First-principles data

formula & space group & system & experimental value & functional & remark & result \\
\hline
monoclinic calcium tungstate & No. 13 & - & CaWO4 (I41/a): volume = 13.04 Å³/atom (298 K, diffraction) & PBEsol & - & volume 12.7 Å³/atom \\
cubic PtPdAl$_2$ & No. 225 & - & - & PBEsol & - & volume 14.2 Å³/atom \\
tetragonal LiAgGa$_2$Se$_4$ & No. 121 & - & - & BEEF-vdW & doubtful & hole effective mass (harmonic mean over directions) 0.371 m₀ \\
Ca2InSbO6 & C2/m & +0.8% biaxial strain in the (100) plane & - & r2SCAN & - & lowest optical phonon frequency at Γ (imaginary shown as negative) 55.92 cm⁻¹; direction-averaged optical dielectric constant 3.888; polarization-averaged long-wavelength refractive index 1.972 \\
MgSnTe2 & R-3m & - & - & HSE06 & doubtful & theoretical lowest direct band-gap energy E$_{dir}$ 1.170 eV \\
tetragonal LaMo$_2$Ge$_2$C & No. 123 & - & - & r2SCAN+SOC & - & E$_f$ -0.48 eV atom⁻¹ \\
TaAu3 & P4/mmm & - & - & PBEsol & - & electron-phonon resistivity at 300 K 10.6 μΩ·cm \\
orthorhombic ScInCdSe$_3$ & No. 63 & - & - & PBEsol & - & Debye temperature from elastic constants 192.7 K \\
tetragonal Li$_2$InGaSe$_4$ & No. 121 & - & - & r2SCAN+SOC & - & effective mass of electrons 0.19 m₀ \\
monoclinic Zr$_6$Ni$_2$ON & No. 12 & - & - & PET-OMAD-S (machine-learned potential) & - & volume 15.7 Å³/atom \\
α-silver gallium oxide & - & [11-20]–[0001] shear strain: +4.5% & - & PBEsol & - & lowest optical phonon frequency at Γ (imaginary shown as negative) 82.49 cm⁻¹ \\
monoclinic WVGeSi$_3$ & No. 8 & - & - & PET-OMAD-S (machine-learned potential) & - & bulk modulus B$_0$ 187 GPa \\
orthorhombic B$_3$N$_2$As & No. 21 & - & - & HSE06 & - & theoretical lowest direct band-gap energy E$_{dir}$ 1.634 eV \\
trigonal CdSbAs & No. 156 & - & - & rev-vdW-DF2 & - & bulk modulus B$_0$ 39 GPa \\
MgTeO4 & I-4 & - & - & MACE-MPA-0+D3(BJ) (machine-learned potential) & - & bulk modulus B$_0$ 14 GPa \\
triclinic Sn$_2$Pb$_3$GeTe$_6$ & No. 1 & - & - & r2SCAN & - & bulk modulus B$_0$ 28 GPa \\
cubic zinc oxide & No. 216 & -2.4% [001] uniaxial strain & - & PET-OMAD-S (machine-learned potential) & - & E(ε) − E(0) 1.157 meV per atom; uniaxial stress σ (positive in tension) -1.239 GPa \\
tetragonal SrRhSi$_6$ & No. 123 & - & - & r2SCAN & - & volume 17.2 Å³/atom \\
orthorhombic CdZnSeTe & No. 25 & biaxial ε$_∥$ = +1%, (001) plane & - & r2SCAN & - & theoretical lowest direct band-gap energy E$_{dir}$ 1.032 eV \\
rhombohedral tin nitride & No. 166 & - & Sn3N4 (Fd-3m): band gap = 1.6 eV (powder, soft X-ray absorption and emission spectroscopy) & r2SCAN0 & - & theoretical band gap 1.81 eV \\
MoPt4 & I4/m & +0.5% biaxial strain in the (001) plane & - & PBEsol & without LO-TO splitting & maximum zone-center phonon frequency (no LO-TO splitting) 173 cm⁻¹ \\
tetragonal CuAgAl$_2$O$_4$ & No. 82 & - & - & HSE06 & - & theoretical band gap 1.57 eV \\
tetragonal Ti$_2$MoNi & No. 123 & - & - & r2SCAN & - & volume 14.6 Å³/atom \\
trigonal CsSrInI$_6$ & No. 149 & - & - & PBEsol & - & direction-averaged optical dielectric constant 3.463; polarization-averaged long-wavelength refractive index 1.861 \\
rhombohedral LaBiAl$_2$O$_6$ & No. 146 & - & - & CAM-B3LYP+SOC & - & theoretical lowest direct band-gap energy E$_{dir}$ 6.965 eV \\
tetragonal titanium arsenide & No. 129 & - & - & PET-MAD-S 1.6 (machine-learned potential) & doubtful & volume 17.4 Å³/atom \\
Cs2SrZn2Se3S & Cm & - & - & r2SCAN & - & static relative permittivity 9.8 \\
orthorhombic Ni$_5$Al & No. 65 & - & - & PBEsol & - & E$_f$ -0.29 eV atom⁻¹ \\
tetragonal Mn$_4$Fe$_2$GeSi & No. 115 & under 16 GPa & - & r2SCAN & doubtful & volume 10.7 Å³/atom \\
orthorhombic TaW$_2$C$_2$ & No. 71 & - & - & HSE06 & - & E$_f$ -0.22 eV atom⁻¹ \\
orthorhombic Rb$_3$NaLiI$_5$ & No. 44 & - & - & HISS & doubtful & hole effective mass (harmonic mean over directions) 1.668 m₀ \\
Ba2Lu2Ag2SeS5 & Cm & - & - & PBEsol & - & volume 23.5 Å³/atom \\